{"compound": "beta-Sn", "space_group": "I4_1/amd", "system": "biaxial ε_∥ = -2%, (110) plane", "method": "LDA", "cell volume per atom [Å³/atom]": 26.1, "experimental value": "unstrained Sn (I41/amd): volume 27.05 Å³/atom (diffraction)"}
{"compound": "YSc5Al4", "space_group": "P4/mmm", "method": "LDA", "cell volume per atom [Å³/atom]": 19.7}
{"compound": "Mg3Cu2Se5", "space_group": "R-3m", "method": "HSE06", "cell volume per atom [Å³/atom]": 19.1}
{"compound": "LuSc2InN4", "space_group": "I4/mmm", "method": "GGA-PBEsol", "cell volume per atom [Å³/atom]": 12.1}
{"compound": "ordered AlAs0.875Sb0.125", "space_group": "P-4m2", "method": "GGA-PBEsol", "cell volume per atom [Å³/atom]": 23.6}
{"compound": "Hf4CN", "space_group": "Cmmm", "method": "r²SCAN+D3(BJ)-ATM", "cell volume per atom [Å³/atom]": 15.7}
{"compound": "Mn3AgAs", "space_group": "P-4m2", "method": "LDA", "cell volume per atom [Å³/atom]": 17.1}
{"compound": "V4GaGe", "space_group": "P4/mmm", "system": "biaxial ε_∥ = -2%, (001) plane", "method": "GGA-PBEsol", "cell volume per atom [Å³/atom]": 13.0}